DFT results

According to DFT-r2SCAN, Ga₆N₃P₂As in P3m1 ((0001)-plane biaxial strain: -1.2%) has a lattice constant a of 3.501 Å, a lattice constant c of 17.71 Å, a density of 5.277 g/cm³, a mean distance to the nearest neighbour of 2.081 Å, a shortest distance from As to its first shell of neighbours of 2.323 Å and a longest distance from As to its first shell of neighbours of 2.458 Å. According to DFT-PBEsol, HfTi₂VO₈ in Cm has a formation energy of -3.1 eV/atom. At the DFT (LDA) level, CdSc₂S₄ in I4̄ shows a volume of 25 Å³/atom. According to DFT-PBE, cubic SrSnO3 in Pm-3m (+2% uniaxial strain along [111], other dimensions held) has an energy relative to the unstrained cell of 3.852 meV/atom and a uniaxial stress, positive in tension of 4.701 GPa. According to DFT-PBEsol, Rb₂TeCl₃Br₃ in R3m has a volume of 32 Å³/atom. At the PET-OMAD-S (machine-learned potential) level, HfMo3N4 in P-3m1 (-3% biaxial strain in the (0001) plane) shows an energy relative to the unstrained cell of 34.22 meV/atom and a mean in-plane stress, positive in tension of -19.15 GPa. At the DFT-PBE level, GeSi₂O₆ in C2 ((100)-plane biaxial strain: -1.5%) shows a longest distance from Si to its first shell of neighbours of 1.646 Å and a strain normal to the (100) plane of 0.940 %. According to DFT-PBEsol, Co₃NiSi₈ in C2/m ((001)-plane biaxial strain: -1%) has a density of states within about 0.4 eV of the Fermi level of 0.261 states/eV per atom, an energy relative to the unstrained cell of 2.255 meV/atom and a mean in-plane stress, positive in tension of -2.748 GPa. At the rigid-ion Morse (force field) level, CuAlTi₂O₆ in R3 (-2% [11̄00] uniaxial strain) shows a volume of 9 Å³/atom. According to PBEsol+U, BaSrHf2O6 in Fm-3m has a calculated smallest direct gap of 3.727 eV. At the DFT-PBEsol level, ZnTeO₄ in F4̄3m shows a bulk modulus of 64 GPa. At the DFT-PBE level, ScMnGa₃ in P4/mmm shows a lattice constant a of 6.224 Å and a lattice constant c of 6.356 Å. According to DFT-PBEsol, α-Sn has a Poisson's ratio (Hill average) of 0.277, a Vickers hardness (empirical estimate) of 3.348 GPa, a longitudinal speed of sound in a polycrystal of 3.560 km/s, a transverse speed of sound in a polycrystal of 1.976 km/s and an elastic Debye temperature of 200.9 K. In experiments on it, the Debye temperature is 210 K (gray, calorimetric, low-temperature limit). In experiments on Sn (I41/amd), the longitudinal speed of sound is 3320 m/s, or 3.32 km/s (298 K, rolled) and the transverse speed of sound is 1.67 km/s (293 K, isotropic solid). In experiments on Sn (bct, I41/amd), the Vickers hardness is 5 kgf/mm² (annealed). In experiments on Sn (tetragonal, I41/amd), the Poisson's ratio is 0.33 (298 K). At the rev-vdW-DF2 level, NbW2ReS8 in Pmm2 (+0.8% uniaxial strain along [001]) shows a hole mass (harmonic mean over directions) of 0.721 m_e, an energy relative to the unstrained cell of 0.744 meV/atom and a uniaxial stress, positive in tension of 1.749 GPa. At the MACE-MPA-0 (machine-learned potential) level, GdTiO2S in P4/mmm shows a volume of 15 Å³/atom. At the DFT-r2SCAN level, B11 ZrAg in P4/nmm (-1% biaxial strain in the (100) plane) shows a lowest optical phonon at the zone centre (negative if imaginary) of 124.9 cm⁻¹. At the PBE+D3(BJ) level, HfPtSe₄ in P2/m (under biaxial strain of +1.6% in the (100) plane, other dimensions fixed) shows a mean distance to the nearest neighbour of 2.583 Å, a shortest distance from Pt to its first shell of neighbours of 2.555 Å and a longest distance from Pt to its first shell of neighbours of 2.583 Å. According to DFT-PBEsol, LiNaO in P4/nmm ((001)-plane biaxial strain: -1.6%) has a volume of 10 Å³/atom. According to DFT-r2SCAN, ScGaGeSiO₇ in P1 has a mean electron effective mass of 0.47 m_e. According to DFT-PBEsol, Al3P2As in P3m1 has a volume of 21 Å³/atom. According to SCAN, ZrRuPtSi₂ in I4̄m2 has a density of states within about 0.2 eV of the Fermi level of 0.334 states/eV per atom. According to PET-OMat-S (machine-learned potential), ZrTi3Si3Ge in Pm (+3.6% biaxial strain in the (001) plane, other dimensions held) has an energy relative to the unstrained cell of 39.70 meV/atom and a mean in-plane stress, positive in tension of 10.18 GPa. At the SevenNet-0 (machine-learned potential) level, Fe₂Pt₃CoNi₂ in Pmm2 shows a shear modulus (Hill average) of 49.96 GPa, a Young's modulus (Hill average) of 135.5 GPa, a Poisson's ratio (Hill average) of 0.356, a longitudinal speed of sound in a polycrystal of 4.001 km/s, a transverse speed of sound in a polycrystal of 1.893 km/s and an elastic Debye temperature of 269.7 K. According to DFT-r2SCAN, HfAl in P4/mmm (remark: without LO-TO splitting) has a highest zone-center phonon frequency of 279 cm-1. At the DFT-PBE level, In3Al in P-6m2 shows a volume of 25 Å³/atom. At the DFT-PBE level, HMnO₂ in Pnma (remark: doubtful: the cell's symmetry or starting geometry may have kept it from a lower structure) shows a calculated band gap of 0.0 eV. At the rigid-ion Morse (force field) level, TiO₂(B) (remark: doubtful: it relaxed to a cell whose proportions differ from the given one's by over 8%) shows a volume of 12 Å³/atom. In experiments on TiO2 (P42/mnm), the volume is 10.40 Å³/atom (diffraction). At the DFT-PBEsol level, ordered Ga₀.₅Al₀.₅P in P4̄m2 ((100)-plane biaxial strain: -0.8%) shows a static dielectric constant of 12. At the MACE-MPA-0 (machine-learned potential) level, BiInH6 in I4/mmm shows a volume of 16 Å³/atom. At the rigid-ion Morse (force field) level, BaSrTi2O6 in P4/mmm (+1.5% uniaxial strain along [001]) shows an energy relative to the unstrained cell of 1.220 meV/atom and a uniaxial stress, positive in tension of 2.080 GPa. At the DFT-r2SCAN level, Al3Nb3C4 in P3m1 (at 5 GPa) shows a lattice constant a of 3.114 Å, a lattice constant c of 14.59 Å, a density of 5.527 g/cm³, a mean distance to the nearest neighbour of 2.093 Å and a mean distance from the Al site to its first shell of neighbours of 2.107 Å. At the revPBE level, KZnP in P63/mmc (+1% biaxial strain in the (0001) plane) shows an energy relative to the unstrained cell of 1.851 meV/atom and a mean in-plane stress, positive in tension of 1.195 GPa.